Calculated properties

## AsIZn₂ (space group I4̄2d), temperature: 300
Boltzmann equation in PBEsol results
directionally averaged lattice thermal conductivity κ_l at room temperature from the phonon BTE with PBEsol force constants: 1.42 W/m·K
lattice thermal conductivity along the least conductive direction at room temperature (BTE, PBEsol): 1.37 W/m·K
κ_L,max/κ_L,min at room temperature from the PBEsol phonon BTE: 1.11
mean relative phonon linewidth at room temperature (BTE, PBEsol): 4.60 %
ratio of off-diagonal to total phonon thermal conductivity at room temperature in a PBEsol BTE calculation: 10.54 %

## Ni₃Sb₄Zr₃ (space group I4̄3d), temperature: 300
Boltzmann equation in PBEsol results
directionally averaged lattice thermal conductivity κ_l at room temperature from the phonon BTE with PBEsol force constants: 4.54 W/m·K
lattice thermal conductivity along the least conductive direction at room temperature (BTE, PBEsol): 4.54 W/m·K
κ_L,max/κ_L,min at room temperature from the PBEsol phonon BTE: 1.00
mean relative phonon linewidth at room temperature (BTE, PBEsol): 0.70 %
ratio of off-diagonal to total phonon thermal conductivity at room temperature in a PBEsol BTE calculation: 7.00 %
observed: thermal conductivity 4.3 W/(m K) (polycrystal, 295 K, measured total thermal conductivity)

## Y₂O₂Te (yttrium oxytelluride) (space group C2/c), temperature: 300
Boltzmann equation in PBEsol results
directionally averaged lattice thermal conductivity κ_l at room temperature from the phonon BTE with PBEsol force constants: 4.37 W/m·K
lattice thermal conductivity along the least conductive direction at room temperature (BTE, PBEsol): 1.84 W/m·K
κ_L,max/κ_L,min at room temperature from the PBEsol phonon BTE: 3.10
mean relative phonon linewidth at room temperature (BTE, PBEsol): 1.88 %
ratio of off-diagonal to total phonon thermal conductivity at room temperature in a PBEsol BTE calculation: 4.83 %

## perovskite yttrium scandate, temperature: 300
Boltzmann equation in PBEsol results
directionally averaged lattice thermal conductivity κ_l at room temperature from the phonon BTE with PBEsol force constants: 3.04 W/m·K
lattice thermal conductivity along the least conductive direction at room temperature (BTE, PBEsol): 3.02 W/m·K
κ_L,max/κ_L,min at room temperature from the PBEsol phonon BTE: 1.01
mean relative phonon linewidth at room temperature (BTE, PBEsol): 4.06 %
ratio of off-diagonal to total phonon thermal conductivity at room temperature in a PBEsol BTE calculation: 19.90 %
observed: YScO3 (cubic sesquioxide, Ia-3): thermal conductivity 4.1 W/(m K) (single crystal, undoped)

## melilite-type Ba₂Ge₂O₇Zn, temperature: 300
Boltzmann equation in PBEsol results
directionally averaged lattice thermal conductivity κ_l at room temperature from the phonon BTE with PBEsol force constants: 1.87 W/m·K
lattice thermal conductivity along the least conductive direction at room temperature (BTE, PBEsol): 1.60 W/m·K
κ_L,max/κ_L,min at room temperature from the PBEsol phonon BTE: 1.25
mean relative phonon linewidth at room temperature (BTE, PBEsol): 3.80 %
ratio of off-diagonal to total phonon thermal conductivity at room temperature in a PBEsol BTE calculation: 17.69 %

## InPSeZn (space group R3m), temperature: 300
Boltzmann equation in PBEsol results
directionally averaged lattice thermal conductivity κ_l at room temperature from the phonon BTE with PBEsol force constants: 14.61 W/m·K
lattice thermal conductivity along the least conductive direction at room temperature (BTE, PBEsol): 13.45 W/m·K
κ_L,max/κ_L,min at room temperature from the PBEsol phonon BTE: 1.13
mean relative phonon linewidth at room temperature (BTE, PBEsol): 0.82 %
ratio of off-diagonal to total phonon thermal conductivity at room temperature in a PBEsol BTE calculation: 0.47 %

## Ba₃PSb₂ (space group P6̄2m), temperature: 300
Boltzmann equation in PBEsol results
directionally averaged lattice thermal conductivity κ_l at room temperature from the phonon BTE with PBEsol force constants: 1.47 W/m·K
lattice thermal conductivity along the least conductive direction at room temperature (BTE, PBEsol): 1.38 W/m·K
κ_L,max/κ_L,min at room temperature from the PBEsol phonon BTE: 1.18
mean relative phonon linewidth at room temperature (BTE, PBEsol): 3.18 %
ratio of off-diagonal to total phonon thermal conductivity at room temperature in a PBEsol BTE calculation: 8.04 %

## AsCd₂I (space group Pna2₁), temperature: 300
Boltzmann equation in PBEsol results
directionally averaged lattice thermal conductivity κ_l at room temperature from the phonon BTE with PBEsol force constants: 0.50 W/m·K
lattice thermal conductivity along the least conductive direction at room temperature (BTE, PBEsol): 0.43 W/m·K
κ_L,max/κ_L,min at room temperature from the PBEsol phonon BTE: 1.24
mean relative phonon linewidth at room temperature (BTE, PBEsol): 7.90 %
ratio of off-diagonal to total phonon thermal conductivity at room temperature in a PBEsol BTE calculation: 26.39 %

## Cu₂HgS₃SnTe (space group Cm), temperature: 300
Boltzmann equation in PBEsol results
remark: without scattering by electrons
directionally averaged lattice thermal conductivity κ_l at room temperature from the phonon BTE with PBEsol force constants: 2.06 W/m·K
lattice thermal conductivity along the least conductive direction at room temperature (BTE, PBEsol): 1.66 W/m·K
κ_L,max/κ_L,min at room temperature from the PBEsol phonon BTE: 1.37

## InS₆Sc₃ (space group R3), temperature: 300
Boltzmann equation in PBEsol results
directionally averaged lattice thermal conductivity κ_l at room temperature from the phonon BTE with PBEsol force constants: 2.58 W/m·K
lattice thermal conductivity along the least conductive direction at room temperature (BTE, PBEsol): 2.42 W/m·K
κ_L,max/κ_L,min at room temperature from the PBEsol phonon BTE: 1.20
mean relative phonon linewidth at room temperature (BTE, PBEsol): 2.69 %
ratio of off-diagonal to total phonon thermal conductivity at room temperature in a PBEsol BTE calculation: 11.97 %

## TiSn7O16 (space group Immm), temperature: 300
Boltzmann equation in PBEsol results
directionally averaged lattice thermal conductivity κ_l at room temperature from the phonon BTE with PBEsol force constants: 19.39 W/m·K
lattice thermal conductivity along the least conductive direction at room temperature (BTE, PBEsol): 17.52 W/m·K
κ_L,max/κ_L,min at room temperature from the PBEsol phonon BTE: 1.18
mean relative phonon linewidth at room temperature (BTE, PBEsol): 1.16 %

## CuPdS₃Sb (space group P2₁2₁2₁), temperature: 300
Boltzmann equation in PBEsol results
directionally averaged lattice thermal conductivity κ_l at room temperature from the phonon BTE with PBEsol force constants: 2.50 W/m·K
lattice thermal conductivity along the least conductive direction at room temperature (BTE, PBEsol): 1.99 W/m·K
κ_L,max/κ_L,min at room temperature from the PBEsol phonon BTE: 1.66
mean relative phonon linewidth at room temperature (BTE, PBEsol): 1.37 %
ratio of off-diagonal to total phonon thermal conductivity at room temperature in a PBEsol BTE calculation: 5.57 %